Within r2SCAN, Sn5SiGe6 (P3m1) ((0001)-plane biaxial strain: -2%) is found to have a volume of 26.7 Å³/atom.
Within r2SCAN, YRh2GeP (I4mm) is found to have a volume of 16.4 Å³/atom.
ordered Ba0.5Ca0.5Al2Se2Te2 (C222) was studied in HSE06, where its volume equals 30.9 Å³/atom.
Y2MnPt9 (I4/mmm) was studied in PBEsol (remark: not the ground state), where its volume equals 16.1 Å³/atom.
Within LDA, 1T-PdTe2 ((10-10)-plane biaxial strain: -3%) is found to have a volume of 22.8 Å³/atom. In experiments on unstrained PdTe2 (P-3m1), the volume is 23.90 Å³/atom (113 K, diffraction).
Within PBEsol, Ir3WO8 (Immm) is found to have a volume of 10.7 Å³/atom.
Within r2SCAN, CaLaGdCu6 (P63/mmc) is found to have a volume of 19.4 Å³/atom.
C6H6N2O5 (P2_1/c) (at a pressure of 4 GPa) was studied in HSE06+D3, where its volume equals 8.5 Å³/atom. When C6H6N2O5 (P21/c) at ambient pressure is measured, the volume is 10.14 Å³/atom (150 K, diffraction).
MgP2 (Cmce) was studied in SevenNet-l3i5 (machine-learned potential), where its volume equals 19.0 Å³/atom.
PbHgSe2 (C2/m) was studied in r2SCAN, where its volume equals 26.5 Å³/atom.
massicot (PbO) (at a pressure of 0.5 GPa) was studied in rev-vdW-DF2, where its volume equals 19.2 Å³/atom. When PbO (Pbcm) at ambient pressure is measured, the volume is 19.30 Å³/atom (diffraction).
cubic double perovskite Sr2AlNbO6 was studied in PET-OMat-S (machine-learned potential), where its volume equals 12.2 Å³/atom.
Ti4PtGa (I422) was studied in r2SCAN, where its volume equals 16.7 Å³/atom.
V6CSb (R-3) was studied in r2SCAN, where its volume equals 13.3 Å³/atom.
C14H16Cu2N8S4 (P-1) (at 0.5 GPa) was studied in CHGNet 0.3.0+D3(BJ) (machine-learned potential), where its volume equals 9.4 Å³/atom. When C14H16Cu2N8S4 (P-1) at ambient pressure is measured, the volume is 11.05 Å³/atom (100 K, diffraction).
WNb (Cmm2) was studied in r2SCAN, where its volume equals 16.8 Å³/atom.